Mg2RhIn5 (Cmcm) was studied in r2SCAN, where its calculated energy gap equals 0.00 eV.

Within an optimally tuned hybrid, tetragonal KN3 (I4/mcm) is found to have a calculated energy gap of 7.63 eV.

orthorhombic LuAlO3 was studied in HSE06, where its calculated energy gap equals 7.74 eV.

Within r2SCAN, Rb2HfW3O12 (R-3m, rhombohedral) is found to have a calculated energy gap of 3.00 eV.

Within HSE06, BiMgO3 (R3, rhombohedral) is found to have a calculated energy gap of 2.00 eV.

Within G0W0 with spin-orbit coupling, Tl3NbSe4 (I-43m) is found to have a calculated energy gap of 2.69 eV.

CuIn2PS2 (I-4m2, tetragonal) was studied in HSE06, where its calculated energy gap equals 1.04 eV.

NaInO (C2/m, monoclinic) was studied in HSE06, where its calculated energy gap equals 0.00 eV.

wurtzite GaP (P6_3mc, hexagonal) was studied in G0W0 with spin-orbit coupling, where its calculated energy gap equals 2.31 eV. Experimentally, GaP (P63mc) has a band gap of 2.19 eV (nanostructure, film, 10 K, photoluminescence excitation).

layered LiRhO2 was studied in HSE06, where its calculated energy gap equals 3.38 eV.

rhombohedral C60 polymer (C) was studied in evGW0, where its calculated energy gap equals 1.84 eV. In experiments on C (diamond), the band gap is 5.47 eV (near room temperature).

Within HSE06, ellisite (Tl3AsS3) (R3m) is found to have a calculated energy gap of 1.72 eV.

Within HSE06, Gd24YGa7O48 (Cm) is found to have a calculated energy gap of 5.23 eV.

Within r2SCAN+rVV10, LiBiSn3Te5 (R3m) (remark: without spin-orbit coupling) is found to have a calculated energy gap of 0.36 eV.

Within HSE06, Na2HoMoO4(AsO4) (Ibca, orthorhombic) (remark: 4f levels left out) is found to have a calculated energy gap of 5.79 eV.

Within r2SCAN+U, LiWMoO3(PO4)2 (Cm) is found to have a calculated energy gap of 2.44 eV.

Within r2SCAN, Ta2N (P-3m1, trigonal) is found to have a calculated energy gap of 0.00 eV. As measured, Ta2N (hexagonal, P63/mmc) has a band gap of 0 eV (metallic, no gap).

Within r2SCAN+U, MgMnB2O5 (P-1, triclinic) is found to have a calculated energy gap of 4.10 eV.

Gd3ScMo6O24 (P1, triclinic) was studied in HSE06, where its calculated energy gap equals 4.63 eV.

Ba3SrTi4O12 (I4mm) was studied in HSE06, where its calculated energy gap equals 3.32 eV.

ZnBe3Te4 (P-43m, cubic) was studied in HSE06, where its calculated energy gap equals 2.71 eV.

ordered Mg0.25Cd0.25Zn0.5Te (I-42m, tetragonal) was studied in HSE06, where its calculated energy gap equals 2.18 eV.

BaSi6ON8 (Imm2, orthorhombic) was studied in DD-r2SCANH with spin-orbit coupling, where its calculated energy gap equals 6.69 eV.

Sr3Al2O6 (R32, rhombohedral) was studied in HSE06, where its calculated energy gap equals 5.07 eV. Experimentally, Sr3Al2O6 (Pa-3) has a band gap of 6.3 eV.